hexagonal Mg2Ni (P6222): theory against experiment

Lattice constant a
- calculated, PBE: 5.198 Å
- calculated, PBEsol: 5.142 Å
- calculated, LDA: 5.077 Å
- calculated, r²SCAN: 5.146 Å
- lab: 5.19 Å (hexagonal)

Formation energy
- calculated, PBEsol: -0.155 eV/atom
- calculated, LDA: -0.178 eV/atom
- calculated, PET-OMat-S (machine-learned potential): -0.169 eV/atom
- calculated, MACE-MPA-0 (machine-learned potential): -0.171 eV/atom
- calculated, PBE: -0.179 eV/atom
- calculated, r²SCAN: -0.123 eV/atom
- calculated, SevenNet-l3i5 (machine-learned potential): -0.176 eV/atom
- lab: -36.3 kJ/mol, or -0.1254 eV/atom (formation enthalpy, calorimetry)
- lab: -39.7 kJ/mol, or -0.137 eV per atom (formation enthalpy, by calorimetry)
- lab: -12.4 kcal/mol, or -0.179 eV/atom (formation enthalpy, hexagonal, 298 K)

Volume
- calculated, PBEsol: 16.62 Å³/atom
- calculated, LDA: 16 Å³/atom
- calculated, PET-OMat-S (machine-learned potential): 16.98 Å³/atom
- calculated, MACE-MPA-0 (machine-learned potential): 17.32 Å³/atom
- calculated, SevenNet-l3i5 (machine-learned potential): 17.12 Å³/atom
- calculated, SevenNet-0 (machine-learned potential): 17.08 Å³/atom
- calculated, PET-OMAD-S (machine-learned potential): 16.63 Å³/atom
- calculated, PBE: 17.16 Å³/atom
- calculated, r²SCAN: 16.72 Å³/atom
- lab: 17.25 Å³/atom (diffraction)
- lab: 17.17 Å³/atom (diffraction)